DFT results

r²SCAN+rVV10 run on GaAl2Sb3 (P3m1, no. 156), (11-20) facet, 10.9 Å film finished: VBM depth below vacuum = 4.96 eV
rigid-ion Morse (force field) run on Mg3ZnO4 (R-3m), (11-20) surface, 7.5 Å film finished: E_surf = 2.00 J/m^2
PBEsol run on Ti2GeSi3 (C222, no. 21), neutral Ge_Si (next to 3 Ge, 6 Si and 5 Ti), 24-atom cell finished: electronic density of states near the Fermi level (within about 0.4 eV) = 0.353 states/eV per atom
PBE run on Pt5Au3 (I4/mmm, no. 139) (remark: doubtful) finished: mixing energy relative to Pt and Au in the Fm-3m structure = 57.12 meV atom⁻¹
PBEsol run on C54 titanium disilicide (Fddd, no. 70), (010) facet, 12.3 Å film finished: E_surf = 2.20 J/m^2
HSEsol run on SnSi2Ge3 (C2) finished: calculated E_gap = 0.58 eV
PBEsol run on CeFeSi (P4/nmm, no. 129) finished: net magnetic moment μ = 0.04 μ_B/atom
PBEsol run on CuNbO3 (R-3c), (11-20) surface, 7.7 Å film finished: calculated smallest direct gap = 0.978 eV [expt.: bulk CuNbO3 (C2/m): smallest direct gap 2.09 eV (powder, diffuse reflectance)]
PBEsol run on AlBN2 (Pmc21) finished: lattice constant a = 2.818 Å, length of lattice vector b = 5.023 Å, cell length c = 4.559 Å, mass per unit volume = 3.386 g/cc, ⟨d_NN⟩ = 1.657 Å, avg. distance from N to its 2 NNs = 1.619 Å
PBE run on Nb3CN2 (Amm2) finished: mass per unit volume = 7.489 g/cc, ⟨d_NN⟩ = 2.098 Å, lattice constant a = 2.928 Å, length of lattice vector b = 9.229 Å, cell length c = 5.230 Å, avg. distance from Nb to its 3 NNs = 2.145 Å
r2SCAN run on Y2PtZn (P4/mmm, no. 123), (110) facet, 5.0 Å film finished: workfunction = 3.33 eV
LDA run on MoPb2 (P6222, no. 180), (0001) facet, 12.6 Å film (remark: doubtful: the cell's symmetry or starting geometry may have kept it from a lower structure) finished: workfunction = 4.40 eV
PET-OMat-S (machine-learned potential) run on GdScSi2 (Amm2, no. 38), (110) facet, 8.4 Å film finished: E_surf = 1.03 J/m^2
PBE run on TaVN2 (P-6, no. 174) (remark: doubtful: it includes the strain energy of another functional's geometry) finished: ΔE_f = -1.21 eV per atom
LDA run on CuPt-ordered GaInAs2 (R3m, no. 160), (11-20) facet, 8.3 Å film (remark: doubtful: it includes the strain energy of another functional's geometry) finished: E_surf = 0.65 J/m^2
PBEsol run on HfTiSi2 (Pmc21, no. 26) finished: calculated E_gap = 0.00 eV
PBE run on Ga4AlSb5 (Imm2, no. 44) finished: G_VRH = 27.96 GPa, VRH Young's modulus = 69.45 GPa
PBE run on MoReS3Te (P3m1, no. 156), Sb_Te, 1 in 4 finished: electronic density of states near the Fermi level (within about 0.4 eV) = 0.274 states/eV per atom
PBE run on disilicon dinitride oxide (Cmc21, no. 36), (010) facet, 5.5 Å film finished: E_vac − E_CBM = 3.14 eV
PET-MAD-S 1.6 (machine-learned potential) run on WRuP2 (Pmn21, no. 31), (010) facet, 5.8 Å film finished: E_surf = 2.38 J/m^2
PET-MAD-S 1.6 (machine-learned potential) run on chalcopyrite zinc germanium phosphide, neutral Zn_P, 32-atom cell, from the pure elements finished: E_form = 2.06 eV
PBE run on Cs6InAs3 (P21/m), (010) surface, 9.7 Å film finished: E_surf = 0.16 J/m^2
PBE+D3(BJ) run on β-zirconium nitride chloride, 2D slab, 2 layers finished: calculated E_gap = 1.84 eV [expt.: bulk ZrNCl (R-3m): band gap 2.5 eV]
LDA run on Sc2VN3 (P-3m1, no. 164), (10-10) facet, 7.9 Å film finished: electronic density of states near the Fermi level (within about 0.2 eV) = 0.440 states/eV per atom